When CsH₃SSe in Cm, monoclinic is calculated with a learned potential, harmonic, on a structure that the potential relaxed and DFT didn't, the frequency of the softest zone-centre optic mode with a machine-learning interatomic potential (negative when imaginary) is 61 1/cm, the highest Γ-point phonon frequency without LO-TO splitting (machine-learning potential) is 2452 1/cm, the phonon ω_min over cell-doubling q (ML potential, < 0 if imaginary) is 10 1/cm, the most negative phonon frequency (MLIP, 0 if no imaginary modes) is 0 1/cm, the highest phonon wavenumber calculated with a machine-learning force field is 2471 1/cm and the ⟨ω_ph⟩ (ML potential) is 611 1/cm.

When Bi₅GdGe₆Te₁₅ in P31m, trigonal is calculated with a learned potential, harmonic, on a structure that the potential relaxed and DFT didn't, the frequency of the softest zone-centre optic mode with a machine-learning interatomic potential (negative when imaginary) is -37 1/cm, the highest Γ-point phonon frequency without LO-TO splitting (machine-learning potential) is 164 1/cm, the phonon ω_min over cell-doubling q (ML potential, < 0 if imaginary) is -25 1/cm, the most negative phonon frequency (MLIP, 0 if no imaginary modes) is -37 1/cm and the highest phonon wavenumber calculated with a machine-learning force field is 165 1/cm.

We ran a learned potential, harmonic, on a structure that the potential relaxed and DFT didn't on Hf₂₆B in I23, cubic and found that its frequency of the softest zone-centre optic mode with a machine-learning interatomic potential (negative when imaginary) is 14 1/cm, its highest Γ-point phonon frequency without LO-TO splitting (machine-learning potential) is 473 1/cm, its phonon ω_min over cell-doubling q (ML potential, < 0 if imaginary) is -22 1/cm, its most negative phonon frequency (MLIP, 0 if no imaginary modes) is -22 1/cm and its highest phonon wavenumber calculated with a machine-learning force field is 473 1/cm.

When ZnCd₁₂Mg₂Sr₆As₁₄ in P3̄, trigonal (element: Zn) is calculated with a learned potential, harmonic, on a structure that the potential relaxed and DFT didn't, the frequency of the softest zone-centre optic mode with a machine-learning interatomic potential (negative when imaginary) is -58 1/cm, the highest Γ-point phonon frequency without LO-TO splitting (machine-learning potential) is 265 1/cm, the phonon ω_min over cell-doubling q (ML potential, < 0 if imaginary) is -63 1/cm, the most negative phonon frequency (MLIP, 0 if no imaginary modes) is -63 1/cm and the highest phonon wavenumber calculated with a machine-learning force field is 269 1/cm.

When SrO2 (I4/mmm) is measured, the highest zone-centre phonon is 865 cm⁻¹ (powder, Raman). We ran a learned potential, harmonic, on a structure that the potential relaxed and DFT didn't on strontium dioxide in I4/mmm, tetragonal and found that its frequency of the softest zone-centre optic mode with a machine-learning interatomic potential (negative when imaginary) is 146 1/cm, its highest Γ-point phonon frequency without LO-TO splitting (machine-learning potential) is 902 1/cm, its phonon ω_min over cell-doubling q (ML potential, < 0 if imaginary) is 85 1/cm, its most negative phonon frequency (MLIP, 0 if no imaginary modes) is 0 1/cm, its highest phonon wavenumber calculated with a machine-learning force field is 906 1/cm and its ⟨ω_ph⟩ (ML potential) is 270 1/cm.

When Na2Zn7Sn2As8 in P-4m2 is calculated with a learned potential, harmonic, on a structure that the potential relaxed and DFT didn't, the frequency of the softest zone-centre optic mode with a machine-learning interatomic potential (negative when imaginary) is 27 1/cm, the highest Γ-point phonon frequency without LO-TO splitting (machine-learning potential) is 256 1/cm, the phonon ω_min over cell-doubling q (ML potential, < 0 if imaginary) is 15 1/cm, the most negative phonon frequency (MLIP, 0 if no imaginary modes) is 0 1/cm, the highest phonon wavenumber calculated with a machine-learning force field is 261 1/cm and the ⟨ω_ph⟩ (ML potential) is 150 1/cm.

When LuBaO₂H in C2, monoclinic is calculated with a learned potential, harmonic, on a structure that the potential relaxed and DFT didn't, the frequency of the softest zone-centre optic mode with a machine-learning interatomic potential (negative when imaginary) is -48 1/cm, the highest Γ-point phonon frequency without LO-TO splitting (machine-learning potential) is 1523 1/cm, the phonon ω_min over cell-doubling q (ML potential, < 0 if imaginary) is -29 1/cm, the most negative phonon frequency (MLIP, 0 if no imaginary modes) is -48 1/cm and the highest phonon wavenumber calculated with a machine-learning force field is 1543 1/cm.

We ran a learned potential, harmonic, on a structure that the potential relaxed and DFT didn't on NbBiBa₂O₆ in Cmc2₁, orthorhombic and found that its frequency of the softest zone-centre optic mode with a machine-learning interatomic potential (negative when imaginary) is 56 1/cm, its highest Γ-point phonon frequency without LO-TO splitting (machine-learning potential) is 833 1/cm, its phonon ω_min over cell-doubling q (ML potential, < 0 if imaginary) is 28 1/cm, its most negative phonon frequency (MLIP, 0 if no imaginary modes) is 0 1/cm, its highest phonon wavenumber calculated with a machine-learning force field is 834 1/cm and its ⟨ω_ph⟩ (ML potential) is 285 1/cm.

We ran a learned potential, harmonic, on a structure that the potential relaxed and DFT didn't on Cd₁₂Mg₅Sr₇As₁₆ in C2/m, monoclinic (element: Mg) and found that its frequency of the softest zone-centre optic mode with a machine-learning interatomic potential (negative when imaginary) is 36 1/cm, its highest Γ-point phonon frequency without LO-TO splitting (machine-learning potential) is 275 1/cm, its phonon ω_min over cell-doubling q (ML potential, < 0 if imaginary) is 24 1/cm, its most negative phonon frequency (MLIP, 0 if no imaginary modes) is 0 1/cm, its highest phonon wavenumber calculated with a machine-learning force field is 280 1/cm and its ⟨ω_ph⟩ (ML potential) is 135 1/cm.

When Pd₄ZrHfBa₂ in P4/mmm, tetragonal is calculated with a learned potential, harmonic, on a structure that the potential relaxed and DFT didn't, the frequency of the softest zone-centre optic mode with a machine-learning interatomic potential (negative when imaginary) is 49 1/cm, the highest Γ-point phonon frequency without LO-TO splitting (machine-learning potential) is 178 1/cm, the phonon ω_min over cell-doubling q (ML potential, < 0 if imaginary) is 27 1/cm, the most negative phonon frequency (MLIP, 0 if no imaginary modes) is 0 1/cm, the highest phonon wavenumber calculated with a machine-learning force field is 190 1/cm and the ⟨ω_ph⟩ (ML potential) is 101 1/cm.

We ran a learned potential, harmonic, on a structure that the potential relaxed and DFT didn't on RuNaK₂O₅ in P3₁21, trigonal and found that its frequency of the softest zone-centre optic mode with a machine-learning interatomic potential (negative when imaginary) is -79 1/cm, its highest Γ-point phonon frequency without LO-TO splitting (machine-learning potential) is 784 1/cm, its phonon ω_min over cell-doubling q (ML potential, < 0 if imaginary) is -75 1/cm, its most negative phonon frequency (MLIP, 0 if no imaginary modes) is -79 1/cm and its highest phonon wavenumber calculated with a machine-learning force field is 798 1/cm.

When Ru7IrB16 in Imm2 is calculated with a learned potential, harmonic, on a structure that the potential relaxed and DFT didn't, the frequency of the softest zone-centre optic mode with a machine-learning interatomic potential (negative when imaginary) is 106 1/cm, the highest Γ-point phonon frequency without LO-TO splitting (machine-learning potential) is 823 1/cm, the phonon ω_min over cell-doubling q (ML potential, < 0 if imaginary) is 77 1/cm, the most negative phonon frequency (MLIP, 0 if no imaginary modes) is 0 1/cm, the highest phonon wavenumber calculated with a machine-learning force field is 829 1/cm and the ⟨ω_ph⟩ (ML potential) is 471 1/cm.